We ran HSE06 hybrid DFT on CuFSeSr (space group P4/nmm) and found that its calculated lowest direct band-gap energy E_dir is 2.662 eV and its reciprocal of the direction-averaged inverse hole effective mass is 0.677 m0. Experiment gives CuFSeSr (P4/nmm) a band gap of 2.8 eV (film, UV-vis-NIR optical transmission). When Ag2BiI6In (space group R3) is calculated with HSE06 hybrid DFT, the calculated lowest direct band-gap energy E_dir is 2.416 eV and the reciprocal of the direction-averaged inverse hole effective mass is 0.462 m0. When BiO3Sc (space group Cc) (P = 10 GPa) is calculated with HSEsol, the calculated lowest direct band-gap energy E_dir is 3.598 eV. We ran HSE06 hybrid DFT on Zr2Pd2InP (space group I-42d) (+2.25% biaxial strain in the (100) plane) and found that its calculated lowest direct band-gap energy E_dir is 0.590 eV and its optical transition energy (median) is 2.723 eV. We ran HSE06+D3 on C6F8O4 (space group P-1) (+3% strain along [100], no Poisson relaxation) and found that its calculated lowest direct band-gap energy E_dir is 4.580 eV. When O7Sr3Zr2 (space group I4/mmm) is calculated with DFT (PBEsol), the calculated lowest direct band-gap energy E_dir is 3.344 eV. We ran DSH on C3ClN (space group P2_1/m) and found that its calculated lowest direct band-gap energy E_dir is 7.042 eV. We ran OFR2 on C2N2S (space group Pbca) and found that its calculated lowest direct band-gap energy E_dir is 3.743 eV. When tellurium(IV) iodide (TeI4) (space group I4_1/amd) (+1.2% (001) biaxial strain) is calculated with r2SCAN+D3(BJ), the calculated lowest direct band-gap energy E_dir is 1.877 eV. We ran r2SCAN meta-GGA on Hg4MgS2Se3 (space group Imm2) (remark: doubtful: the gap is so narrow that the bands may be crossed or inverted) and found that its calculated lowest direct band-gap energy E_dir is 0.129 eV. We ran HSE06 hybrid DFT on caesium lead bromide (CsPbBr3) (space group R-3c) and found that its calculated lowest direct band-gap energy E_dir is 2.628 eV. When As3Ga2In3P2 (space group Imm2) ((010) in-plane biaxial strain of -3.6%, no out-of-plane cell relaxation) is calculated with HSE06 hybrid DFT, the calculated lowest direct band-gap energy E_dir is 1.326 eV, the energy relative to the unstrained structure is 37.13 meV/atom and the direction-averaged in-plane stress σ_ip (positive for tension) is -7.209 GPa.